Computed values

Mg2CdZnS4 [I-42m] by HSE06 hybrid DFT -> high-frequency relative permittivity 4.41, index of refraction (n) 2.10, optical anisotropy Δn 0.028, reflectance R (hν < Eg) 0.126, electronic polarizability 22.8 Å³ per formula unit
LiOH [P4/nmm] by HSE06 hybrid DFT -> high-frequency relative permittivity 2.16, index of refraction (n) 1.47, optical anisotropy Δn 0.020, reflectance R (hν < Eg) 0.036, electronic polarizability 1.70 Å³ per formula unit [observed: refractive index = 1.464 (at 589 nm)]
ScVF7 [Cmcm] by r2SCAN+U and HSE06 (remark: has imaginary modes) -> high-frequency relative permittivity 2.49, index of refraction (n) 1.58, optical anisotropy Δn 0.029, reflectance R (hν < Eg) 0.050, electronic polarizability 9.05 Å³ per formula unit, highest longitudinal-optic (LO) polar mode frequency 802 cm⁻¹
ZnNiSnF6 [P312] by r2SCAN+U and HSE06 -> high-frequency relative permittivity 2.73, ionic contribution to the dielectric constant 15.0, index of refraction (n) 1.65, optical anisotropy Δn 0.012, reflectance R (hν < Eg) 0.060, electronic polarizability 10.9 Å³ per formula unit